Calculated properties

[DFT (PBEsol)] Sr₂MnO₃ (Immm), uniaxial [010] strain of +1%, laterally clamped: magnetic moment per atom = 0.54 μB per atom
[DFT (PBEsol)] Ba₂MoCuN (P4/mmm): magnetic moment per atom = 0.29 μB per atom
[DFT (PBEsol)] PbIrF₆ (R3̄): magnetic moment per atom = 0.12 μB per atom
[TASK] MoRhNi (P6₃/mmc), with the lattice vectors of TaRhNi: magnetic moment per atom = 0.37 μB per atom
[HSE12] EuC₂ (I4/mmm), +3% (001) biaxial strain: magnetic moment per atom = 2.33 μB per atom [observed: unstrained EuC2 (C2/c): saturation moment per atom 2.233 μB (ceramic, 2.5 K, vibrating sample magnetometry up to 14 T)]
[BLYP] Hf₃VN₄ (Pmmm), with the lattice vectors of Hf₃TiN₄: magnetic moment per atom = 0.00 μB per atom
[rVV10+U] Ba3Eu3Ca2Mg4 (I4/mmm) (remark: not the ground state): magnetic moment per atom = 1.84 μB per atom
[BLYP+U] ErMnNi₄ (F4̄3m): magnetic moment per atom = 1.38 μB per atom
[HLE17] Mn3HgS3Te (Pmm2) (remark: not the ground state): magnetic moment per atom = 1.88 μB per atom
[HISS] EuLaPd₂Sb₂ (P3̄m1): magnetic moment per atom = 1.17 μB per atom
[DFT (PBEsol)] V₃Co₄Zn (R3̄m): magnetic moment per atom = 0.62 μB per atom
[DFT (PBEsol)] Sr₂Ag₂CoO₂S₂ (I4/mmm): magnetic moment per atom = 0.25 μB per atom
[mBEEF] Na₂AuCoO₄ (Pm): magnetic moment per atom = 0.00 μB per atom
[BEEF-vdW] Cs₂KMoF₆ (Fm3̄m): magnetic moment per atom = 0.30 μB per atom
[DFT (LDA)] Nb₃Co₄Zn (R3̄m): magnetic moment per atom = 0.20 μB per atom
[DFT (LDA)] CoPtCu (P4/nmm): magnetic moment per atom = 0.63 μB per atom